Computed values

With HSE, we obtain for Zn₃Al₂S₆ (R3) a computed bandgap energy of 3.77 eV.

With GGA-PBEsol, we obtain for YGa₂ (P6/mmm) a crystal density of 6.26 g cm⁻³, a signed distance to the hull of all other phases (positive above) of -39 meV per atom and a total density of states (TDOS) at EF of 0.40 per eV per atom.

Calculations on pucherite (bismuth vanadate) with r2SCAN+rVV10 yield a net spin moment of 0.00 μB per atom.

With r2SCAN+D4, we obtain for Bi₂Ge₂S₅ (P3̄m1) a net spin moment of 0.00 μB per atom.

Calculations on the Y₃CBi(010) surface (Cmcm) with r²SCAN yield a γ_surf of 0.86 J/m2.

Calculations on Hf₂InN (P6₃/mmc) (temperature: 300) with GGA-PBEsol yield a 4ph share of the total scattering rate of heat-carrying phonons in a PBEsol phonon BTE calculation at 300 K of 14.2 % and a PBEsol BTE phonon MFP at 50% thermal conductivity accumulation at 300 K of 41.6 nm.

With r²SCAN, we obtain for NbNi₂B₂ (C2/m) a net spin moment of 0.00 μB per atom.

Calculations on Zn₂WO₄(SeO₃) (P2₁) with HSE yield a ΔHf of -1.57 eV per atom.

With r2SCAN+rVV10, we obtain for the NaSr₂NdTi₄O₁₂(211) surface (P4̄2m) a γ_surf of 1.45 J/m2.

Calculations on rocksalt lithium hydride with r²SCAN yield a net spin moment of 0.00 μB per atom.

Calculations on CaGaTi(PO₄)₃ (R3c) with r2SCAN+U yield a ΔHf of -2.80 eV per atom.

Calculations on Sn₅S₆ (C2/m) with HSE yield a computed bandgap energy of 0.00 eV.

With rev-vdW-DF2, we obtain for yttrium monocarbide (YC) (C2/m) a crystal density of 4.70 g cm⁻³, a signed distance to the hull of all other phases (positive above) of 89 meV per atom and a total density of states (TDOS) at EF of 0.66 per eV per atom.

Calculations on Cu₂ZnGeSe₂S₂ (C2) with HSE yield a computed minimum vertical gap between the valence and conduction bands of 1.28 eV, a computed electronic band gap Eg with SOC included of 1.25 eV, a crystal density of 4.95 g cm⁻³ and a signed distance to the hull of all other phases (positive above) of 11 meV per atom. In experiments on Cu2ZnGeSe2S2 (alloy, I-4), the band gap is 1.69 eV (film, external quantum efficiency edge).

Calculations on Hf₅ZnSnSb₂ (Cmcm) with r²SCAN yield a crystal density of 11.99 g cm⁻³, a signed distance to the hull of all other phases (positive above) of -12 meV per atom, a cohesion energy of 5.17 eV per atom and a total density of states (TDOS) at EF of 0.40 per eV per atom.

Calculations on γ-zinc phosphate with r²SCAN yield a crystal density of 4.02 g cm⁻³, a signed distance to the hull of all other phases (positive above) of -15 meV per atom and a cohesion energy of 4.74 eV per atom. Measurements on Zn3(PO4)2 (monoclinic) find a density of 4 g/cm³ (288 K).

With r²SCAN, we obtain for the (021) surface of cementite (iron carbide) a γ_surf of 2.22 J/m2.

Calculations on Nd₅Pb₂Sn₂ (Cmce) with r²SCAN yield a crystal density of 7.94 g cm⁻³, a signed distance to the hull of all other phases (positive above) of -5 meV per atom and a total density of states (TDOS) at EF of 0.51 per eV per atom.

With isotropic Eliashberg theory in PBEsol, we obtain for Ho₂NiSi (Amm2) a superconducting transition temperature from isotropic Eliashberg theory of 0.2 K.

With r²SCAN, we obtain for Zr₃GaC (Cmcm) a r2SCAN resistivity of a square wire of width 8 nm at 300 K, including any spin-orbit correction of 26.7 μΩ cm, a Drude relaxation time at 300 K (r2SCAN, with any spin-orbit correction) of 8.4 fs, a r2SCAN Ziman electron-phonon resistivity at 77 K, SOC-corrected where applicable of 5.91 μΩ cm, a plasma frequency ωp (r²SCAN, with any spin-orbit correction) of 3.78 eV, a phonon-limited TCR at 300 K (r2SCAN, including any SOC correction) of 0.377 % per K and a maximum-to-minimum directional resistivity ratio of 3.77.

Calculations on baddeleyite-type tantalum oxynitride with HSE06+D3 yield a net spin moment of 0.00 μB per atom.

Calculations on Cd₄ZnO₅ (R3m) with HSE yield a computed minimum vertical gap between the valence and conduction bands of 1.08 eV and a computed electronic band gap Eg with SOC included of 1.07 eV. As measured, Cd0.8Zn0.2O (alloy, Fm-3m) has an optical gap of 2.52 eV (film, Optical gap).

Calculations on BiSc₄Te₃ (I4/mmm) with r2SCAN+rVV10 yield an imaginary part of the interband dielectric function averaged over 800–2500 nm of 5.1, an average C_abs/V of a small sphere in water (λ = 700–1350 nm) of 16.3 μm² per μm³ and an average C_abs/V of a small sphere in water (λ = 400–700 nm) of 14.4 μm² per μm³.

Calculations on Zr₄AlGe (I422) with r²SCAN yield an energy width of the hyperbolic regime of 0.00 eV, a C* of 1, a lightness L* of 76, an a* (redness/greenness) of 1, a b* color value (+ yellow, − blue) of -1 and a lowest principal plasma energy of 3.09 eV.

Calculations on MnRh₄Zn₃ (Pmmm) with r²SCAN yield a crystal density of 10.27 g cm⁻³, a signed distance to the hull of all other phases (positive above) of 7 meV per atom, a cohesion energy of 4.12 eV per atom and a total density of states (TDOS) at EF of 0.55 per eV per atom.

With r2SCAN+U, we obtain for Fe₁₇O₁₈ (P1̄) a V/N of 10.3 Å³ per atom.

Calculations on Li3NbS4 (P-43m) with HSE yield a computed bandgap energy of 3.79 eV.

Calculations on BaWN₃ (P2₁/c) with DD-r2SCANH with spin-orbit coupling yield a computed bandgap energy of 2.41 eV.

Calculations on LiYSiO4 (P21/c) with r²SCAN yield a bulk elastic modulus of 120 GPa.

Calculations on LaRhPdGe₂ (P4/nmm) with isotropic Eliashberg theory in r2SCAN yield a superconducting transition temperature from isotropic Eliashberg theory of 3.8 K.

Calculations on the (0001) surface of Sc6O (P-31m) with r²SCAN yield an electron work function of 3.79 eV.

Calculations on Tl2Se3 (C2/c) with r²SCAN yield a ΔHf of -0.26 eV per atom.